{"formula": "cubic CaSnO₃", "xc": "RPBE", "volume [Å^3/atom]": 14.0, "measured": "volume 12.28 Å³/atom (diffraction)"}